{"compound": "GaGe", "space_group": "F-43m", "method": "r²SCAN", "density of states within about 0.2 eV of the Fermi level [states/eV per atom]": 0.565, "mean Fermi velocity [10⁵ m/s]": 7.917, "elastic constant C11 [GPa]": 56.97, "elastic constant C12 [GPa]": 59.45, "elastic constant C44 [GPa]": 4.07}
{"compound": "Au2CsPO4", "space_group": "I-42m", "method": "GGA-PBEsol", "volume [Å³/atom]": 15}
{"compound": "InAg4Sc5", "space_group": "P4/mmm", "system": "+1.5% biaxial strain in the (001) plane", "method": "WC", "theoretical band gap [eV]": 0.0}
{"compound": "AlMoNb2", "space_group": "P4/mmm", "method": "MS1", "volume [Å³/atom]": 17}
{"compound": "molybdenum ditelluride", "space_group": "C2/m", "method": "SCAN", "remark": "doubtful: it includes the strain energy of another functional's geometry", "formation energy [eV/atom]": -0.3, "experiment": "MoTe2 (P21/m): formation enthalpy = -84 kJ/mol (powder, 298.15 K, quoted from O'Hare and Hope)"}
{"compound": "AgSbSe", "space_group": "Pnma", "system": "-1.6% uniaxial strain along [001]", "method": "SG4", "volume [Å³/atom]": 28}
{"compound": "SnCdMg2O4", "space_group": "Imm2", "method": "HSE", "mean electron effective mass [m_e]": 0.63}
{"compound": "Hf4CO", "space_group": "Imma", "method": "GGA-PBEsol", "volume [Å³/atom]": 15}
{"compound": "ordered Mg0.6Zn0.4Se0.4Te0.6", "space_group": "Imm2", "method": "optPBE-vdW", "theoretical band gap [eV]": 1.5}
{"compound": "NbZr2VO8", "space_group": "Cmm2", "method": "GGA-PBEsol", "volume [Å³/atom]": 12}
{"compound": "SrBaSbBr", "space_group": "R3m", "method": "HSE", "theoretical band gap [eV]": 1.7}
{"compound": "GeCSn6", "space_group": "Cmm2", "method": "GFN1-xTB (tight binding)", "lowest optical phonon at the zone centre (negative if imaginary) [cm⁻¹]": -358.4}
{"compound": "PtFe5Mn2", "space_group": "P4mm", "method": "r²SCAN", "remark": "doubtful: the cell isn't fully relaxed", "net magnetic moment [μB/atom]": 2.6}
{"compound": "RuCaN3", "space_group": "Cmcm", "system": "on the lattice of CaFeN3", "method": "HSE", "theoretical band gap [eV]": 0.0}
{"compound": "GaMn2Nb", "space_group": "Fm-3m", "system": "on the lattice of MoMn2Ga", "method": "GGA-PBEsol", "bulk modulus [GPa]": 264}
{"compound": "ZnCu2Br2I2", "space_group": "P1", "method": "GFN1-xTB (tight binding)", "mean electron effective mass [m_e]": 0.42}
{"compound": "strontium hexafluoroplumbate", "space_group": "R-3", "method": "MN15-L", "mean electron effective mass [m_e]": 0.67}
{"compound": "C7H6N4Se3", "space_group": "P-1", "system": "on the lattice of C7H6N4S3", "method": "HSE12s", "theoretical smallest direct gap [eV]": 2.206, "hole mass (harmonic mean over directions) [m_e]": 2.580}
{"compound": "InGa3Al2N6", "space_group": "R3", "system": "-2% biaxial strain in the (11-20) plane", "method": "HSE06@PBE", "theoretical smallest direct gap [eV]": 3.341}
{"compound": "LiUO3", "space_group": "R-3c", "method": "SevenNet-l3i5 (machine-learned potential)", "volume [Å³/atom]": 13}
{"compound": "In2GaN3", "space_group": "Imm2", "method": "TASK", "onset of strong absorption (10 per μm) [eV]": 2.603, "reflectance at 589 nm [%]": 18.24, "refractive index at 589 nm": 2.430, "extinction coefficient at 589 nm": 0.352, "refractive index at 193 nm": 2.347, "extinction coefficient at 193 nm": 0.924}
{"compound": "SnCd6Ag", "space_group": "P4/mmm", "method": "PET-MAD-S 1.6 (machine-learned potential)", "elastic constant C44 [GPa]": 3.32, "Poisson's ratio (Hill average)": 0.432}
{"compound": "CsO3Cl", "space_group": "R3m", "method": "r²SCAN", "theoretical smallest direct gap [eV]": 5.717}
{"compound": "SbInF6", "space_group": "R-3", "system": "-1.5% biaxial strain in the (0001) plane", "method": "SevenNet-0 (machine-learned potential)", "remark": "doubtful: it relaxed to a cell whose proportions differ from the given one's by over 8%", "volume [Å³/atom]": 18}
{"compound": "PtCr", "space_group": "Pmma", "method": "r²SCAN", "remark": "not the ground state; doubtful", "bulk modulus [GPa]": 289}
{"compound": "ordered In0.2Ga0.8Sb", "space_group": "Cm", "method": "HSE", "theoretical smallest direct gap [eV]": 0.570}
{"compound": "Zr2Ni3Cu3", "space_group": "R32", "method": "TPSS", "theoretical band gap [eV]": 0.0}
{"compound": "ordered Zr0.5Ti0.5PdSi2", "space_group": "Pm", "system": "+1.5% biaxial strain in the (001) plane", "method": "r²SCAN", "volume [Å³/atom]": 16}
{"compound": "In4AlPSb4", "space_group": "R3m", "method": "GGA-PBEsol", "remark": "without LO-TO splitting", "highest zone-center phonon frequency [cm-1]": 314}
{"compound": "BiPd6Ta", "space_group": "P4/mmm", "method": "rSCAN", "density of states within about 0.2 eV of the Fermi level [states/eV per atom]": 0.621}
{"compound": "NbCuO3", "space_group": "C2/m", "system": "+4.5% uniaxial strain along [100]", "method": "DD-r2SCANH", "theoretical band gap [eV]": 2.5, "experiment": "unstrained NbCuO3 (C2/m): band gap = 2.0 eV"}
{"compound": "ZrSnS2Se2", "space_group": "C2/m", "method": "rev-vdW-DF2", "volume [Å³/atom]": 25}